Q: What does PET-OMat-S (machine-learned potential) give for CaB₂S₄ (Cccm) (remark: without LO-TO splitting)?
A: The highest phonon wavenumber at q = 0 (without LO–TO splitting) is 784 cm-1.

Q: What does HSE12 give for indium gallium sulfide (InGaS₂) (R3m) (-0.5% strain applied along the [0001] axis)?
A: The theoretical smallest valence-to-conduction band gap at the same k-point is 2.281 eV.

Q: What does HSE06 hybrid DFT give for In6GaSb2As5 (R3m)?
A: The theoretical band gap is 0.00 eV.

Q: What does DD-r2SCANH+SOC give for beryllium cadmium telluride (BeCd₂Te₃) (P3m1) (biaxially strained by +2.4% in the (0001) plane)?
A: The theoretical band gap is 1.97 eV.

Q: What does DFT (PBEsol) give for MgGeP₂O₈ (C2/m) (remark: doubtful)?
A: The harmonic average of the effective mass of holes over crystal directions is 1.823 m0.

Q: What does DFT (PBEsol) give for Hg₅S₂SeTe₂ (R3m)?
A: The cell volume per atom is 29.6 Å³ per atom.

Q: What does r2SCAN meta-GGA give for Zn₃Hg₃Se₃STe₂ (Cm)?
A: The cell volume per atom is 27.3 Å³ per atom.

Task: estimate the AM05 result for TaNb₂Cr₂Mo intermetallic (Cmmm) (biaxially strained by +2.4% in the (010) plane).
Answer: theoretical band gap 0.00 eV

Q: What does Stillinger-Weber (force field) give for ZnCd₂SeSTe (Imm2)?
A: The cell volume per atom is 26.8 Å³ per atom.

Task: estimate the DFT (PBEsol) result for InBiTe2 (R3m).
Answer: cell volume per atom 33.1 Å³ per atom

Task: estimate the DFT (PBEsol) result for Zn₃HgSe₂Te₂ (P3m1) (+3% strain applied along the [11-20] axis).
Answer: lowest zone-center optical phonon frequency (negative if imaginary) 21.04 cm-1

Task: estimate the DFT (PBEsol) result for barium nickel silicide (Ba₂NiSi₃) (Pmm2).
Answer: electronic density of states near the Fermi level (within about 0.2 eV) 0.630 states/eV per atom, Voigt–Reuss–Hill shear modulus 35.75 GPa, polycrystalline Young's modulus (Hill) 90.09 GPa, directionally averaged bare plasma frequency 3.026 eV, ⟨ρλ⟩ (orientational average) 19.68 10⁻¹⁶ Ω m² and Poisson's ratio (Hill) 0.260

Task: estimate the PBEsol+DMFT result for CaNi3Al2 (P6/mmm).
Answer: maximum long-time d-shell magnetic moment in the paramagnetic phase 0.029 μ_B, maximum instantaneous local moment of a d shell 0.942 μ_B and quasi-particle mass in units of the bare band mass 1.168

Q: What does DFT-LDA give for yttrium tin nitride (Y₄Sn₂N) (I4/mmm)?
A: The electronic density of states near the Fermi level (within about 0.2 eV) is 0.830 states/eV per atom.

Q: What does r2SCAN meta-GGA give for BiLi₂SbTe₄ (P2/m) (remark: doubtful)?
A: The harmonic average of the effective mass of holes over crystal directions is 0.691 m0.

Task: estimate the AM05+SOC result for CrRh₄ intermetallic (I4/m).
Answer: total magnetic moment per atom 0.31 μB per atom

Q: What does DFT (PBEsol) give for Y₂PdGa intermetallic (P4/mmm)?
A: The electronic density of states near the Fermi level (within about 0.2 eV) is 0.531 states/eV per atom, the average electron speed at the Fermi level is 4.301 10⁵ m/s, the Voigt–Reuss–Hill shear modulus is 33.41 GPa, the polycrystalline Young's modulus (Hill) is 88.47 GPa, the elastic stiffness c11 is 124.5 GPa and the elastic stiffness c12 is 63.85 GPa.

Task: estimate the PET-OMAD-S (machine-learned potential) result for SnPbGe4 (Imm2).
Answer: cell volume per atom 27.3 Å³ per atom

Task: estimate the r2SCAN meta-GGA result for Ga₂InPAs₂ (Imm2).
Answer: lowest zone-center optical phonon frequency (negative if imaginary) 64.50 cm-1, average κL at 300 K 26.27 W/m·K and directionally averaged lattice thermal conductivity at 300 K without isotope scattering 26.59 W/m·K

Task: estimate the SevenNet-l3i5 (machine-learned potential) result for Ti₃Ir₂NiAl₃ intermetallic (P-62m).
Answer: lowest zone-center optical phonon frequency (negative if imaginary) 68.50 cm-1

Task: estimate the HSEsol result for PdAl5 (I4/mcm).
Answer: electronic density of states near the Fermi level (within about 0.4 eV) 0.214 states/eV per atom

Task: estimate the OFR2 result for Ge₂PtS₂Te (P3m1).
Answer: electronic density of states near the Fermi level (within about 0.2 eV) 0.596 states/eV per atom

Task: estimate the r2SCAN+D3(BJ)-ATM result for magnesium zinc telluride (MgZnTe₂) (Pmc2₁) (biaxially strained by +2.4% in the (100) plane).
Answer: mean high-frequency relative permittivity 6.189 and long-wavelength refractive index n∞ averaged over polarisation directions 2.488

Task: estimate the DFT (PBEsol) result for thortveitite (Sc2Si2O7) (C2/m) (-1.5% biaxial strain in the (100) plane).
Answer: cell volume per atom 11.3 Å³ per atom
When unstrained Sc2Si2O7 (C2/m) is measured, the volume is 11.47 Å³/atom (diffraction).

Q: What does r2SCAN+D4 give for InGa₃As₂Bi₂ (Amm2)?
A: The cell volume per atom is 28.3 Å³ per atom.

Q: What does HSE06 hybrid DFT give for Al₃Ga₄P₄As₃ (R3m)?
A: The electron effective mass is 0.37 m0.

Q: What does MACE-MPA-0 (machine-learned potential) give for CaB2SiO6 (R-3)?
A: The Voigt–Reuss–Hill shear modulus is 77.57 GPa, the polycrystalline Young's modulus (Hill) is 196.8 GPa, the elastic stiffness c11 is 364.8 GPa, the elastic stiffness c12 is 90.65 GPa, the elastic stiffness c13 is 74.02 GPa and the elastic stiffness c33 is 163.9 GPa.

Task: estimate the BEEF-vdW result for ScInB₂P₄ (I-42m) (remark: doubtful: the gap is so narrow that the bands may be crossed or inverted).
Answer: theoretical band gap 0.09 eV

Q: What does DFT-LDA give for TiV2S3Se3 (P3m1)?
A: The total magnetic moment per atom is 0.13 μB per atom.

Q: What does HSE06 hybrid DFT give for MnCoPtAl intermetallic (F-43m)?
A: The theoretical band gap is 0.00 eV.

Task: estimate the r2SCAN meta-GGA result for vanadium molybdenum nitride (VMoN) (P4/nmm).
Answer: electronic density of states near the Fermi level (within about 0.2 eV) 0.577 states/eV per atom

Task: estimate the MACE-MPA-0 (machine-learned potential) result for gold germanide (AuGe₂) (C2/c).
Answer: cell volume per atom 19.3 Å³ per atom